DFT results

Formula  Symmetry  Functional  Remark  Maximum zone-center phonon frequency (no LO-TO splitting) [1/cm]  measured
perovskite YTiO$_{3}$  -  PBEsol, harmonic, on the crystal relaxed again in that  without LO-TO splitting  540  highest zone-centre phonon 650 cm⁻¹ (single crystal, 80 K, polarized Raman scattering)
scheelite-type BaMoO$_{4}$  -  PET-MAD, harmonic, on a structure that the potential relaxed and DFT didn't  without LO-TO splitting  875  highest zone-centre phonon 892 cm⁻¹ (spontaneous Raman)
rock-salt CaS  Fm$\bar{3}$m  PET-OMAD, harmonic, on a structure that the potential relaxed and DFT didn't  without LO-TO splitting  230  highest zone-centre phonon 229 cm⁻¹ (single crystal, infrared reflection)
1T-ZrSe2  P-3m1  HSE06  without LO-TO splitting  259  -
RbClO3  R3m  PBE  without LO-TO splitting  905  -
ZnCr$_{2}$O$_{4}$  Fd$\bar{3}$m  HSEsol  without LO-TO splitting  715  highest zone-centre phonon 692 cm⁻¹ (cubic spinel, single crystal, Raman scattering)
xenotime YbPO$_{4}$  -  RPBE  without LO-TO splitting  979  highest zone-centre phonon 1065 cm⁻¹ (295 K, micro-Raman)
AlN  -  vdW-DF2  without LO-TO splitting  707  AlN (F-43m): highest zone-centre phonon 646 cm⁻¹ (film, infrared spectroscopic ellipsometry)
cubic BaZrO3  Pm-3m  r2SCAN0  without LO-TO splitting  511  highest zone-centre phonon 516 cm⁻¹ (cubic perovskite, single crystal, infrared reflectivity with Kramers-Kronig analysis)
3C-SiC  F$\bar{4}$3m  rev-vdW-DF2  without LO-TO splitting  779  highest zone-centre phonon 797.5 cm⁻¹ (3C (zinc blende), 292 K, FTIR reflectance)
rock-salt BaSe  Fm-3m  PBE0  without LO-TO splitting  105  highest zone-centre phonon 100 cm⁻¹ (infrared reflection TO mode)
AlAs  -  revTPSS  without LO-TO splitting  351  highest zone-centre phonon 363 cm⁻¹ (zinc blende, Raman)
stannite-type Cu$_{2}$ZnSnSe$_{4}$  -  OFR2  without LO-TO splitting  227  Cu2ZnSnSe4 (I-4): highest zone-centre phonon 236 cm⁻¹ (powder, Raman)
alpha-KHF$_{2}$  -  optB88-vdW  without LO-TO splitting  1422  highest zone-centre phonon 1450 cm⁻¹ (infrared absorption between 90 and 293 K)
Ti$_{3}$AlC$_{2}$  P6$_{3}$/mmc  rev-vdW-DF2  without LO-TO splitting  663  highest zone-centre phonon 663.2 cm⁻¹ (Raman scattering)
NaCl-type RbBr  -  r2SCAN+rVV10  without LO-TO splitting  96  RbBr (Fm-3m): highest zone-centre phonon 88 cm⁻¹ (film, far-infrared transmission)
NaCl-type RbI  -  LDA  without LO-TO splitting  85  RbI (Fm-3m): highest zone-centre phonon 76 cm⁻¹ (film, far-infrared transmission)
K2NiF4-type Sr$_{2}$TiO$_{4}$  -  r2SCAN+rVV10  without LO-TO splitting  570  highest zone-centre phonon 578 cm⁻¹ (powder, Raman)
wulfenite (PbMoO$_{4}$)  -  B3LYP  without LO-TO splitting  898  highest zone-centre phonon 866 cm⁻¹ (powder, Raman)
Ta4AlC3  P63/mmc  AM05  without LO-TO splitting  729  highest zone-centre phonon 685 cm⁻¹ (α, highest Raman-active mode, E1g, Raman spectroscopy)
rutile RuO$_{2}$  -  PBEsol, harmonic, on the crystal relaxed again in that  without LO-TO splitting  715  highest zone-centre phonon 716 cm⁻¹ (rutile, single crystal, B2g, highest of Raman-active modes only, Raman scattering)
EuF$_{2}$  Fm$\bar{3}$m  vdW-DF-cx  without LO-TO splitting  281  -
CaO  -  BLYP  without LO-TO splitting  247  highest zone-centre phonon 311 cm⁻¹
LiYF$_{4}$  I4$_{1}$/a  BLYP  without LO-TO splitting  423  highest zone-centre phonon 447 cm⁻¹ (Raman)